ZrSSe in P3m1, No. 156
functional: PBE+D3(BJ)
bulk modulus: 39 GPa

Pd$_{3}$Au$_{2}$CuSn$_{2}$ in Pmm2, No. 25
functional: MACE-MPA-0 (machine-learned potential)
bulk modulus: 115 GPa

rock-salt SnS in Fm-3m
functional: LDA
bulk modulus: 66 GPa
experiment: SnS (Pnma): bulk modulus = 38.68 GPa (polycrystal, 97% dense, ultrasonic speeds)

ZrSi7C8 in R3m
functional: SevenNet-l3i5 (machine-learned potential)
bulk modulus: 186 GPa

MgZnO2 in R3m
functional: MACE-MPA-0 (machine-learned potential)
bulk modulus: 121 GPa

Al$_{2}$AsSb in P3m1, No. 156
functional: r²SCAN+D3(BJ)-ATM
bulk modulus: 65 GPa

Ta$_{5}$Mo$_{3}$ in R32, No. 155
functional: PET-OMat-S (machine-learned potential)
bulk modulus: 211 GPa

BaPbSn$_{2}$O$_{6}$ in P4/mmm, No. 123
functional: PBEsol
bulk modulus: 156 GPa

MgCd$_{3}$Zn$_{2}$O$_{6}$ in P3m1, No. 156, ordering with P3m1 symmetry, 12% of pairs unlike
functional: MACE-MPA-0 (machine-learned potential)
bulk modulus: 101 GPa

nickel diarsenide in Pa$\bar{3}$, No. 205, using the PtAs$_{2}$ cell parameters
functional: PBE
bulk modulus: 56 GPa

SrTaSbO6 in F-43m
functional: SevenNet-0+D3(BJ) (machine-learned potential)
bulk modulus: 188 GPa

Fe$_{2}$Pt$_{3}$Pd$_{3}$ in P4mm, No. 99
functional: PET-OMat-S (machine-learned potential)
bulk modulus: 172 GPa